Calculated properties

Q: What does MACE-MPA-0 (machine-learned potential) give for GaW4GeC2 in P-6m2?
A: The single-crystal elastic constant C44 is 96.51 GPa, the polycrystalline Poisson's ratio ν (Hill average) is 0.332, the polycrystalline longitudinal elastic wave velocity vl is 4.791 km s⁻¹, the transverse acoustic velocity vT in polycrystalline form is 2.404 km s⁻¹ and the θD from the mean sound velocity is 341.0 K.

Task: estimate the r²SCAN result for MgSb2 in Cmce.
Answer: K0 43 GPa

Task: estimate the PET-OMat-S (machine-learned potential) result for HgAg2GeSe3Te in Cm (remark: without LO-TO splitting).
Answer: highest optical phonon frequency at Γ 239 1/cm

Q: What does MACE-MPA-0+D3(BJ) (machine-learned potential) give for stibnite Sb2S3 in Pnma (-0.75% biaxial strain in the (100) plane)?
A: The volume per atom is 24 Å³/atom.
When unstrained Sb2S3 (Pnma) is measured, the volume is 24.30 Å³/atom (diffraction).

Task: estimate the PBEsol result for Sc2AsTe in P63/mmc.
Answer: electronic DOS in a window of about ±0.2 eV centered on the Fermi energy 0.524 states/eV per atom, polycrystalline shear modulus in the Voigt-Reuss-Hill approximation 53.42 GPa, Young's modulus (Voigt–Reuss–Hill average) 131.8 GPa, single-crystal elastic constant C11 137.8 GPa, single-crystal elastic constant C12 47.60 GPa and single-crystal elastic constant C13 57.73 GPa

Q: What does r²SCAN give for Zn5MgSTe3Se2 in Pm?
A: The theoretical direct band gap is 1.555 eV.

Q: What does HSE06+D3 give for C6H14N4O4S2 in P-1 (at 0.5 gigapascals)?
A: The maximum distance from O to its first-shell neighbors is 1.437 Å and the ΔV/V is -4.451 %.

Q: What does PET-OMAD-S (machine-learned potential) give for Li4Zn3 in R-3m (started as C2/m) (remark: without LO-TO splitting)?
A: The highest optical phonon frequency at Γ is 400 1/cm.